Computed values

* AgNi2Se3 (space group P-3m1): DFT-r2SCAN fraction of incident sunlight absorbed by an opaque specimen 49 %, luminous transmittance of a 10 nm thick film 24 %, width of the hyperbolic region 0.00 eV, mean imaginary dielectric constant ε₂ due to interband transitions at wavelengths of 800 to 2500 nm 22
* ordered Hf0.5Ti0.5Zn3 (space group P-6m2): DFT-r2SCAN calculated band-gap energy 0.00 eV
* RbK2Cu3Sb2 (space group R-3m): r2SCAN+rVV10 magnitude of the K quadrupole coupling constant 2.52 MHz, highest pure quadrupole resonance frequency of potassium 1.26 MHz, Vzz(Cu) -7.78 ×10²¹ V/m², EFG asymmetry parameter η at the Cu site 0.15, magnitude of the Cu quadrupole coupling constant 41.4 MHz, highest pure quadrupole resonance frequency of copper 20.8 MHz
* Ba2LaRh (space group R3m): DFT-r2SCAN per-atom electron population of the occupied Rh(4d) states 8.6, centroid of the occupied Rh 4d PDOS (EF = 0) -2.27 eV
* C14H4N4O2S2 (space group P2_1/c): r2SCAN+rVV10 calculated band-gap energy 1.55 eV
* KOsH2Br8 (space group P-1): r2SCAN+rVV10 dNN(H–Br) 1.46 angstrom, dNN(Os–Br) 2.46 angstrom, dNN(K–Br) 3.24 angstrom
* Ra2CmTaO6 (space group Fm-3m): DFT-r2SCAN mean atomic volume 16.2 Å³/atom
* RbNaCa2Nb4O13 (space group P4/mmm): DFT-r2SCAN average electron effective mass 0.46 m0
* CdBiSb (space group P-1): r2SCAN+rVV10 per-atom electron population of the occupied Sb(5s) states 1.8, centroid of the occupied Sb 5s PDOS (EF = 0) -8.96 eV, per-atom electron population of the occupied Sb(5p) states 3.6, centroid of the occupied Sb 5p PDOS (EF = 0) -2.56 eV
* RbCeMnO4 (space group Imma): r2SCAN+U TC 31 K, mean-field ordering temperature 100 K, paramagnetic Curie temperature θp 100 K, spin-wave bandwidth 27 meV, magnon stiffness 14 meV Å², micromagnetic exchange stiffness 0.20 pJ/m
* Sc4Au3Ga (space group R-3m): DFT-r2SCAN bulk elastic modulus 108 GPa
* Ca2TiWO6 (space group P2_1/c): r2SCAN+U avg. Bader vol. (Ca) 11.4 Å3, avg. Bader vol. (Ti) 6.8 Å3, avg. Bader vol. (W) 10.7 Å3, avg. Bader vol. (O) 12.7 Å3
* NiPd (space group R-3m): DFT-r2SCAN density of electronic states at εF 0.49 per eV per atom
* Mg2NiRh (space group Fm-3m): DFT-r2SCAN volume-normalized absorption cross section of a small nanosphere in water (400–700 nm) 25 μm²/μm³, volume-normalized absorption cross section of a small nanosphere in water (700–1350 nm) 5.1 μm²/μm³
* ZrNi4Zn (space group F-43m): DFT-r2SCAN unscreened free-carrier plasma energy ħω_p 2.97 eV, lowest plasmon frequency 14.85 eV, plasmonic quality factor −ε1/ε2 at 633 nm 0.43, fraction of incident sunlight absorbed by an opaque specimen 37 %, luminous transmittance of a 10 nm thick film 29 %, mean imaginary dielectric constant ε₂ due to interband transitions at wavelengths of 800 to 2500 nm 62
* CaYPtZn (space group Amm2): DFT-r2SCAN DOS at the Fermi level (SOC included) 0.59 per eV per atom, atomization energy per atom with SOC 3.96 eV per atom
* G-phase Ta6Fe16Si7: DFT-r2SCAN mean atoms-in-molecules (AIM) charge on Ta 1.03 e, mean atoms-in-molecules (AIM) charge on Fe -0.22 e, mean atoms-in-molecules (AIM) charge on Si -0.37 e
* Sr3CoFe2O9 (space group C2/m): r2SCAN+U ρλ along the worst axis 78.3 ×10⁻¹⁶ Ω m², transport spin polarisation 100 %
* C14H16ClNO2 (space group P21): DFT-HSE06 calculated band-gap energy 5.32 eV
* Fe5Si3 (space group Cmmm): DFT-r2SCAN shear modulus μ 154 GPa, E 384 GPa, Poisson ratio (ν) 0.25, volumetric mass density 7.24 g/cm3, bulk modulus B 251 GPa, universal elastic anisotropy index 0.14; vs lab value: Fe5Si3 (P63/mcm): Young's modulus 225 GPa (polycrystal, 273 K, flexural resonance), bulk modulus 172 GPa (Synchrotron XRD to 96 GPa); Fe5Si3 (hexagonal, P63/mcm): density 6.55 g/cm³
* VFe4Ni3 (space group Immm): DFT-r2SCAN E_form -0.08 eV per atom
* Cs3PO4 (space group Pnma): DFT-r2SCAN 44 component of the elastic stiffness tensor in Voigt notation 15.2 GPa, 55 component of the elastic stiffness tensor in Voigt notation 14.4 GPa, 66 component of the elastic stiffness tensor in Voigt notation 17.4 GPa
* Zr4Co4Si7 (space group I4/mmm): DFT-r2SCAN avg. Bader vol. (Zr) 13.7 Å3, avg. Bader vol. (Co) 12.3 Å3, avg. Bader vol. (Si) 15.0 Å3
* Sc2Ir5AlB2 (space group P4/mbm), 193Ir Mössbauer spectrum: DFT-r2SCAN site-averaged isomer shift δIS (rel. to Ir metal) -0.07 mm/s
* Nb2Zn3Al (space group R-3m): DFT-r2SCAN unscreened free-carrier plasma energy ħω_p 3.41 eV, lowest plasmon frequency 17.39 eV, fraction of incident sunlight absorbed by an opaque specimen 46 %, luminous transmittance of a 10 nm thick film 23 %, width of the hyperbolic region 0.00 eV, mean imaginary dielectric constant ε₂ due to interband transitions at wavelengths of 800 to 2500 nm 33
* Li4FeTeO6 (space group C2): DFT-HSE06 calculated direct band gap 2.83 eV, calculated band gap including spin-orbit coupling 2.44 eV
* Ag7VF12 (space group R-3): DFT-r2SCAN ratio of bulk modulus to shear modulus 10.4, longitudinal elastic wave velocity (vl) 2.89 km s⁻¹, S-wave velocity VS 0.85 km s⁻¹, average acoustic velocity 0.96 km s⁻¹, Debye temperature (ΘD) 116 K, κph,min 0.42 W/m·K
* LaMgIn (space group P-62m): DFT-r2SCAN plasma frequency ωp 1.11 eV, r.m.s. Fermi speed 3.22 ×10⁵ m/s, ρ·λ 140 ×10⁻¹⁶ Ω m², ħω_p,min 0.83 eV, maximum plasma frequency 1.51 eV, electrical resistivity times electron mean free path (ρ·λ) for transport along the best axis 81.1 ×10⁻¹⁶ Ω m²
* BaZnSbF (space group P4/nmm): DFT-r2SCAN shear modulus μ 19.9 GPa, E 52.3 GPa, Poisson ratio (ν) 0.31, volumetric mass density 5.89 g/cm3, bulk modulus B 45.6 GPa, universal elastic anisotropy index 0.69
* Tm2Te5 (space group Cmcm): r2SCAN+rVV10 imaginary dielectric function ε2 (interband only) at 0.5 eV 22, imaginary dielectric function ε2 (interband only) at 0.75 eV 17, imaginary dielectric function ε2 (interband only) at 1 eV 7.1, imaginary dielectric function ε2 (interband only) at 1.25 eV 5.1, imaginary dielectric function ε2 (interband only) at 1.5 eV 4.1, imaginary dielectric function ε2 (interband only) at 2 eV 2.8
* SrAg2SiSe2S2 (space group C2): DFT-r2SCAN 44 component of the elastic stiffness tensor in Voigt notation 17.7 GPa, 55 component of the elastic stiffness tensor in Voigt notation 19.8 GPa, 66 component of the elastic stiffness tensor in Voigt notation 20.3 GPa, 15 component of the elastic stiffness tensor in Voigt notation -12.4 GPa, 25 component of the elastic stiffness tensor in Voigt notation -5.3 GPa, 35 component of the elastic stiffness tensor in Voigt notation -11.0 GPa
* C4H14B5NO11 (space group P-1): r2SCAN+rVV10 shifted to the HSE06 gap refractive index at 589 nm for light polarized at 38° to a 1.50, n(589 nm) at 42° from c 1.52, refractive index for 589 nm light polarised at an angle of 56° to the b-axis 1.55